Computed values

PbCd<sub>3</sub>SeTe<sub>3</sub> (space group Pmm2), (001) biaxial strain, ε = +1% / hybrid DFT (HSE06) / longest distance from Se to its first shell of neighbours 2.934 Å / strain normal to the (001) plane -1.393 %
TiNb<sub>3</sub>Ga<sub>4</sub> (space group Pmm2) / PET-OMat-S (machine-learned potential) (remark: without LO-TO splitting) / top optical phonon 288 cm⁻¹
Fe<sub>5</sub>Si (space group P4/mmm) / hybrid DFT (HSE06) / volume 12.2 Å³ per atom
Sn3Pt2Se10 (space group P-3m1), -2% biaxial strain in the (0001) plane / r²SCAN+D3(BJ) / energy relative to the unstrained cell 9.369 meV/atom / mean in-plane stress, positive in tension -3.183 GPa
MnPdNi (space group C2/m) / GAM / density of states within about 0.2 eV of the Fermi level 0.626 states/eV per atom / spin polarisation near the Fermi level -53.30 % / largest spin moment on one atom 3.918 μB
Hg4STe3 (space group P-43m) / PBE0 / calculated band gap 0.44 eV
lead(II) iodide (space group Pnma) / DFT-PBEsol / mean electron mass 0.35 electron masses
C6H2Br2N2O (space group P212121), at 4 GPa / BLYP+D3(BJ) / calculated band gap 1.58 eV
tantala (space group C2/m), (010) biaxial strain, ε = -1.5% / DD-RSH-CAM / calculated smallest direct gap 6.380 eV [experiment: unstrained Ta2O5 (Amm2): band gap 4.0 eV (powder, diffuse reflectance)]
fergusonite YNbO4 (space group C2/c) / DFT-PBEsol / calculated smallest direct gap 3.723 eV [experiment: band gap 4.1 eV (powder, absorption edge and luminescence excitation)]
InGa<sub>6</sub>P<sub>3</sub>Sb<sub>4</sub> (space group R3m) / PET-OMat-S (machine-learned potential) (remark: without LO-TO splitting) / top optical phonon 335 cm⁻¹
SrCuSb<sub>2</sub> (space group P4/nmm) / DFT (LDA) (remark: doubtful: it includes the strain energy of another functional's geometry) / energy of formation -0.51 eV per atom